Ca6 O8 Sn1 [Fm-3m, no. 225] by r2SCAN meta-GGA (remark: without LO-TO splitting) => highest optical phonon frequency at Γ 543 cm-1
SrZrV2O8 [P-3m1] by r2SCAN meta-GGA (remark: has imaginary modes; without LO-TO splitting) => highest optical phonon frequency at Γ 981 cm-1
Au1 F1 Ni1 [Pmn21, no. 31] by r2SCAN meta-GGA (remark: without LO-TO splitting) => highest optical phonon frequency at Γ 444 cm-1
B6 La3 Ru8 [Fmmm, no. 69] by r2SCAN meta-GGA (remark: has imaginary modes; without LO-TO splitting) => highest optical phonon frequency at Γ 635 cm-1
Be2 Cu1 Ga1 S4 [I-42m, no. 121] by r2SCAN meta-GGA (remark: without LO-TO splitting) => highest optical phonon frequency at Γ 557 cm-1
Ni4Nb2O9 [Pbcn] by r2SCAN+U (remark: without LO-TO splitting) => highest optical phonon frequency at Γ 855 cm-1
Al1 Bi1 Se5 Sr2 [Cmc21, no. 36] by r2SCAN+rVV10 (remark: without LO-TO splitting) => highest optical phonon frequency at Γ 410 cm-1
Ag2 Hg1 S3 Se1 Si1 [Cm, no. 8] by r2SCAN meta-GGA (remark: without LO-TO splitting) => highest optical phonon frequency at Γ 502 cm-1
Mg2 O4 Si1 [P-3m1, no. 164] by r2SCAN meta-GGA (remark: without LO-TO splitting) => highest optical phonon frequency at Γ 982 cm-1; vs observed: Mg2 O4 Si1 (Fd-3m): highest zone-centre phonon = 834 cm⁻¹ (Raman)
Ho2Ti2O7 [Fd-3m] by r2SCAN meta-GGA (remark: without LO-TO splitting) => highest optical phonon frequency at Γ 792 cm-1
Cr1 O9 P3 [C2/c, no. 15] by r2SCAN+U (remark: has imaginary modes; without LO-TO splitting) => highest optical phonon frequency at Γ 1336 cm-1
Ba5 Sb3 [P63/mcm, no. 193] by r2SCAN+rVV10 (remark: without LO-TO splitting) => highest optical phonon frequency at Γ 123 cm-1
Mg1 Na1 Sb1 [P4/nmm, no. 129] by r2SCAN+rVV10 (remark: without LO-TO splitting) => highest optical phonon frequency at Γ 285 cm-1
I6 Mn1 Sn2 [P-31m, no. 162] by r2SCAN+U+rVV10 (remark: without LO-TO splitting) => highest optical phonon frequency at Γ 153 cm-1
F3 Sc1 [Pm-3m, no. 221] by r2SCAN meta-GGA (remark: without LO-TO splitting) => highest optical phonon frequency at Γ 467 cm-1; vs observed: highest zone-centre phonon = 520 cm⁻¹ (powder, infrared absorption band)
O6 Sb2 Ti1 Zn1 [P1, no. 1] by r2SCAN meta-GGA (remark: without LO-TO splitting) => highest optical phonon frequency at Γ 757 cm-1
half-Heusler VCoGe by r2SCAN meta-GGA (remark: without LO-TO splitting) => highest optical phonon frequency at Γ 300 cm-1
Cd1 Se4 Zn3 [P-4m2, no. 115] by r2SCAN+rVV10 (remark: without LO-TO splitting) => highest optical phonon frequency at Γ 234 cm-1
F2 Hf1 O6 P2 [P-3m1, no. 164] by r2SCAN+rVV10 (remark: without LO-TO splitting) => highest optical phonon frequency at Γ 1165 cm-1
SrAg2F8 [I422] by r2SCAN meta-GGA (remark: without LO-TO splitting) => highest optical phonon frequency at Γ 583 cm-1
Cs2PdCl4 [P4/mmm] by r2SCAN+rVV10 (remark: without LO-TO splitting) => highest optical phonon frequency at Γ 315 cm-1
Fe4 Sb12 Sr1 [Im-3, no. 204] by r2SCAN meta-GGA (remark: without LO-TO splitting) => highest optical phonon frequency at Γ 258 cm-1
Al1 Ba2 Ge1 P1 [P21/m, no. 11] by r2SCAN+rVV10 (remark: without LO-TO splitting) => highest optical phonon frequency at Γ 453 cm-1
SnS [Cmcm] by r2SCAN+rVV10 (remark: has imaginary modes; without LO-TO splitting) => highest optical phonon frequency at Γ 294 cm-1
Ba1 Mo2 O8 Rb2 [R-3m, no. 166] by r2SCAN meta-GGA (remark: has imaginary modes; without LO-TO splitting) => highest optical phonon frequency at Γ 920 cm-1
Be1 S2 Zn1 [P3m1, no. 156] by r2SCAN meta-GGA (remark: without LO-TO splitting) => highest optical phonon frequency at Γ 561 cm-1
Bi2 O6 W1 [Aea2, no. 41] by r2SCAN meta-GGA (remark: has imaginary modes; without LO-TO splitting) => highest optical phonon frequency at Γ 989 cm-1; vs observed: Bi2 O6 W1 (orthorhombic Aurivillius, Pca21): highest zone-centre phonon = 816 cm⁻¹ (powder, 300 K, Raman)
Cl2 Cu3 O4 Sr2 [I4/mmm, no. 139] by PBEsol+U (remark: without LO-TO splitting) => highest optical phonon frequency at Γ 617 cm-1
O12 Pr3 Sb5 [I-43m, no. 217] by r2SCAN meta-GGA (remark: without LO-TO splitting) => highest optical phonon frequency at Γ 685 cm-1
Ba1 C4 O12 Zn3 [R32, no. 155] by r2SCAN meta-GGA (remark: has imaginary modes; without LO-TO splitting) => highest optical phonon frequency at Γ 1522 cm-1
orthorhombic La(CO3)(OH) [P212121, no. 19] by r2SCAN meta-GGA (remark: without LO-TO splitting) => highest optical phonon frequency at Γ 3627 cm-1
Pd2 Sn1 [Pnma, no. 62] by r2SCAN meta-GGA (remark: without LO-TO splitting) => highest optical phonon frequency at Γ 199 cm-1